Calculated properties

Experimentally, TiMnO3 (R-3) has an ordered moment of 4.55 μB (for Mn, at 4.2 K, by neutron diffraction). At the RPBE level, pyrophanite (TiMnO$_{3}$) (R$\bar{3}$) shows a hole effective mass (harmonic mean over directions) of 2.677 mₑ and a highest spin magnetic moment among all atomic sites of 4.314 μ_B. When Ni (Fm-3m) is measured, the saturation moment per atom is 0.606 μB (extrapolated to 0 K). At the DFT (r2SCAN) level, γ-Ni shows a magnetic moment per atom of 0.71 μ_B/atom. At the LAK level, Fe$_{2}$CoO$_{4}$ (Fd$\bar{3}$m) (+1% (001) biaxial strain) (remark: doubtful) shows a cell volume per atom of 11.1 Å3/atom. At the DFT (PBE) level, MnCaN$_{2}$ (P6$_{3}$/mmc) (+0.5% (11$\bar{2}$0) biaxial strain) shows a perpendicular strain ε$_{⊥}$ along the (11$\bar{2}$0) normal of -0.271 %. At the DFT (PBEsol) level, Ti$_{2}$PbBaO$_{6}$ (Amm2) (+0.75% (001) biaxial strain) shows a cell volume per atom of 12.7 Å3/atom. At the DFT (PBE) level, Fe$_{10}$Cr$_{2}$Ho (Immm) shows a length of lattice vector a of 4.660 angstrom, a lattice parameter b of 8.329 angstrom and a lattice constant c of 8.418 angstrom. According to RPBE, Sn$_{2}$CaLi (F$\bar{4}$3m) has a cell volume per atom of 27.9 Å3/atom. At the DFT (PBEsol) level, a two-dimensional structure of MoSnNb$_{2}$S$_{8}$ (uniaxially strained by +3.2% along a shortest lattice vector, transverse dimensions unchanged) shows a work function of 6.04 eV. At the DFT (r2SCAN) level, L11 CuNi (R$\bar{3}$m) (under biaxial strain of -3.6% in the (0001) plane, other dimensions fixed) shows a density of electronic states g(E) within roughly 0.2 eV on either side of the Fermi level of 0.676 states/eV per atom, a Fermi velocity averaged over the Fermi surface of 4.307 10⁵ m/s and a spin polarisation in the vicinity of the Fermi level of -37.15 %. According to DFT (PBEsol), ordered Hg$_{0.5}$Zn$_{0.5}$Te (P3m1) has a lowest ω$_{opt}$(Γ) (< 0 if imaginary) of 23.72 cm-1. According to DFT (r2SCAN), Pd$_{4}$ZrCaP$_{4}$ (C2/m) (+1% (100) biaxial strain) has a density of electronic states g(E) within roughly 0.2 eV on either side of the Fermi level of 0.308 states/eV per atom, an E$_{strained}$ − E$_{unstrained}$ of 1.451 meV per atom and a mean in-plane normal stress in the tension-positive convention of 1.525 GPa. At the rigid-ion Morse (force field) level, MgZnO2 (P-4m2) (-0.5% biaxial strain in the (001) plane) shows an E$_{strained}$ − E$_{unstrained}$ of 0.135 meV per atom and a mean in-plane normal stress in the tension-positive convention of -0.364 GPa.